DFT results

Ga5PAs4 in I-4m2, tetragonal, (001)-plane biaxial strain: +1.6% by DFT-PBEsol -> energy difference ΔE with respect to the unstrained lattice 4.054 meV atom⁻¹, average in-plane normal stress (+ tensile, − compressive) 1.798 GPa
NbAsS in Immm, orthorhombic, -1.5% strain applied along the [001] axis by DFT-r2SCAN -> mean density of states in a window of roughly ±0.2 eV centred on EF 0.766 states/eV per atom, energy difference ΔE with respect to the unstrained lattice 1.636 meV atom⁻¹, uniaxial stress (tension positive) -2.033 GPa
Zr2Ti3VO2 in Imm2 by DFT-HSE06 -> frequency of the lowest Γ-point optical mode (negative values denote imaginary frequencies) 149.4 cm-1
YMn2Ge2 in I4/mmm, tetragonal by BEEF-vdW -> magnetic moment per atom 0.8 μB per atom
NaNdSe2 in R-3m, rhombohedral by HSE12 -> theoretical band-gap energy 2.8 eV
La2Rh3Zn in R-3m, rhombohedral by r2SCAN+SOC -> mean density of states in a window of roughly ±0.2 eV centred on EF 0.456 states/eV per atom
TaCu3 in P4/mmm, tetragonal, constrained to the FeCu3 lattice by PBEsol+SOC -> mean density of states in a window of roughly ±0.4 eV centred on EF 1.247 states/eV per atom
MnCoPtAu in Pmmm, orthorhombic by DFT-r2SCAN (remark: not the ground state; doubtful: the run may have ended in a false, metastable or unconverged electronic or spin state) -> magnetic moment per atom 0.5 μB per atom
L12 CrNi3, -2% strain applied along the [001] axis by AM05 -> mean density of states in a window of roughly ±0.2 eV centred on EF 1.114 states/eV per atom, ⟨vF⟩ 2.083 10⁵ m/s, near-EF spin polarization 81.96 %, largest local magnetic moment (spin contribution) 2.035 Bohr magnetons, energy difference ΔE with respect to the unstrained lattice 2.766 meV atom⁻¹, uniaxial stress (tension positive) -3.980 GPa
Nb3IrPd2 in P4/mmm by MS0 -> mean density of states in a window of roughly ±0.2 eV centred on EF 0.702 states/eV per atom
AuCuHgSnS4 in I-4, tetragonal by rSCAN (remark: doubtful: it includes the strain energy of another functional's geometry) -> ΔEf -0.3 eV atom⁻¹
In4P3Sb in R3m, rhombohedral by DFT-PBEsol (remark: doubtful) -> average lattice thermal conductivity at 300 K 10.60 W m-1 K-1, lattice thermal conductivity perpendicular to the c axis at 300 K 12.61 W m-1 K-1, c-axis component of the lattice thermal conductivity tensor at 300 K 6.571 W m-1 K-1, orientation-averaged phonon thermal conductivity at 300 K for isotopically pure material 10.64 W m-1 K-1
NiCu2Pt in P4/mmm, tetragonal by EAM (force field) -> V/N 12 A^3/atom
Cs2RbMg3H9 in R-3m, rhombohedral, -1% strain applied along the [11-20] axis by DFT-HSE06 -> theoretical minimum direct band gap 4.472 eV, energy difference ΔE with respect to the unstrained lattice 0.235 meV atom⁻¹, uniaxial stress (tension positive) -0.468 GPa
Ba2ScZrO6 in Fm-3m by DFT-PBEsol -> mean density of states in a window of roughly ±0.2 eV centred on EF 0.728 states/eV per atom, Voigt–Reuss–Hill shear modulus 77.19 GPa, E_VRH 195.9 GPa, C11 274.8 GPa, C12 74.74 GPa, C44 64.84 GPa
delafossite PtCoO2 by DFT-PBEsol -> ρab (phonon-limited, 300 K) 2.561 μΩ·cm, phonon resistivity ρph parallel to c at T = 300 K 1406 μΩ·cm, electronic mean free path ℓ at 300 K 56.16 nm [experimental value: resistivity = 1.8 μΩ cm (delafossite 3R, single crystal, in the basal plane, 295 K, electrical transport), resistivity = 1.82 μΩ cm (in the basal plane, 295 K, ion-beam-patterned bars)]